Q: What does PBE+D3(BJ) give for CsNiCl3-type cesium cadmium bromide (+1% uniaxial strain along [11-20])?
A: The mean atomic volume is 34 Å3/atom.
In the lab, unstrained CsCdBr3 (P63mc) shows a volume of 34.87 Å³/atom (293 K, diffraction).

Task: estimate the LDA result for ZrMo3S8 in Pmm2, no. 25 (remark: doubtful: the average over energy may be far from the value at the Fermi level itself, and can even change the other way).
Answer: near-Fermi-level density of states (DOS, window half-width ≈ 0.4 eV) 0.311 states/eV per atom

Task: estimate the GGA-PBE result for GaAl2 in Cmcm.
Answer: mean atomic volume 17 Å3/atom

Q: What does MACE-MPA-0 (machine-learned potential) give for AuAg2Sn in Amm2, no. 38 (remark: without LO-TO splitting)?
A: The highest Γ-point phonon frequency is 126 cm-1.

Task: estimate the LDA result for CdSnO2 in P4/nmm (at 3 GPa).
Answer: hole effective mass (harmonic mean over directions) 0.768 m₀

Task: estimate the r²SCAN result for Cu3PSe4 in Pmn21 (+1% biaxial strain in the (100) plane).
Answer: mean atomic volume 21 Å3/atom
As measured, unstrained Cu3PSe4 (Pmn21) has a volume of 20.39 Å³/atom (diffraction).

Q: What does GGA-PBEsol give for A-lanthanum oxide (-1.6% biaxial strain in the (0001) plane)?
A: The cell parameter a is 3.848 Å, the unit-cell parameter c is 6.168 Å, the mass density is 6.841 g/cm3, the average nearest-neighbor distance is 2.398 Å, the minimum distance from La to its nearest neighbors is 2.325 Å and the maximum first-shell La–neighbour separation r_max is 2.690 Å.
When unstrained La2O3 (hP5, P-3m1) is measured, a = 3.94 Å. When unstrained La2O3 (hexagonal, P-3m1) is measured, the density is 6.48 g/cm³ (X-ray cell dimensions).

Task: estimate the GGA-PBEsol result for Hf2TaNbN4 in P3m1, no. 156 (P3m1 order with 10% unlike pairs).
Answer: E_f -1.6 eV per atom

Task: estimate the GGA-PBE result for ordered W0.5Mo0.5S2 in Cm, no. 8 (-3.6% biaxial strain in the (100) plane, other dimensions held) (remark: doubtful).
Answer: average electron effective mass 0.48 m₀

Q: What does GGA-PBEsol give for PbMgFeH6 in F-43m (at 4 GPa)?
A: The cell parameter a is 6.769 Å, the mass density is 6.283 g/cm3, the average nearest-neighbor distance is 1.767 Å, the minimum distance from H to its nearest neighbors is 1.587 Å, the maximum first-shell H–neighbour separation r_max is 1.587 Å and the relative volume change is -5.350 %.

Task: estimate the GGA-PBEsol result for BaSrZr2O6 in P4/mmm.
Answer: mean atomic volume 14 Å3/atom

Task: estimate the GGA-PBEsol result for PX-phase lead titanate.
Answer: mean atomic volume 14 Å3/atom
Experimentally, PbTiO3 (I4/m) has a volume of 14.65 Å³/atom (293 K, diffraction).

Q: What does GGA-PBE give for Pt6InP in P4/mmm, no. 123?
A: The near-Fermi-level density of states (DOS, window half-width ≈ 0.2 eV) is 0.728 states/eV per atom.

Q: What does GGA-PBE give for PtNiSi2 in P21, no. 4 (+2% biaxial strain in the (001) plane)?
A: The mean atomic volume is 14 Å3/atom.

Q: What does r2SCAN+D3(BJ) give for ordered ZrSe0.5Te1.5 in Pm, no. 6?
A: The mass density is 5.884 g/cm3, the average nearest-neighbor distance is 2.793 Å, the cell parameter a is 6.814 Å, the lattice parameter b is 3.934 Å, the unit-cell parameter c is 13.74 Å and the interaxial angle β in the conventional cell is 99.13 degrees.

Q: What does GGA-PBEsol give for Hf2Au in I4/mmm, no. 139 (remark: without LO-TO splitting)?
A: The highest Γ-point phonon frequency is 168 cm-1.

Q: What does MACE-MPA-0+D3(BJ) (machine-learned potential) give for AlGaP2Se8 in C2, no. 5?
A: The Voigt–Reuss–Hill shear modulus is 13.27 GPa, the Young's modulus E in the Hill approximation is 34.31 GPa, the polycrystalline Poisson's ratio ν (Hill average) is 0.293, the longitudinal wave velocity of the polycrystalline aggregate is 3.244 km/s, the transverse sound velocity v_t of the polycrystalline aggregate is 1.755 km/s and the Debye temperature from elastic wave velocities is 198.4 K.

Task: estimate the GGA-PBEsol result for Tl2Y2S3O in Pm (on the lattice of K2Y2S3O).
Answer: hole effective mass (harmonic mean over directions) 0.420 m₀

Q: What does PBE+U give for MgLa4V3O12 in P-1, no. 2?
A: The magnetization M is 0.1 μB per atom.

Q: What does revPBE give for SnGeSSe in Pmc21 (remark: doubtful: it includes the strain energy of another functional's geometry)?
A: The E_f is -0.3 eV per atom.

Q: What does rSCAN give for CuAl2-type chromium diantimonide (spins alternating (001) planes)?
A: The near-Fermi-level density of states (DOS, window half-width ≈ 0.4 eV) is 0.832 states/eV per atom and the largest on-site spin moment is 2.772 μB.
Experiment gives CrSb2 (marcasite, Pnnm) an ordered moment of 1.94 μB (for Cr, neutron diffraction).

Q: What does PBE+D3(BJ) give for ordered In0.5Ga0.5S in P-6m2, no. 187?
A: The cell parameter a is 3.729 Å, the unit-cell parameter c is 15.79 Å, the mass density is 4.342 g/cm3 and the average nearest-neighbor distance is 2.441 Å.

Q: What does r²SCAN give for L12 La3In in Pm-3m, no. 221 (+2% biaxial strain in the (110) plane, other dimensions held)?
A: The near-Fermi-level density of states (DOS, window half-width ≈ 0.2 eV) is 1.414 states/eV per atom, the strain energy per atom is 7.248 meV/atom and the average in-plane normal stress (+ tensile, − compressive) is 1.678 GPa.

Task: estimate the GFN1-xTB (tight binding) result for ZrSi7C8 in P3m1, no. 156.
Answer: average electron effective mass 4.36 m₀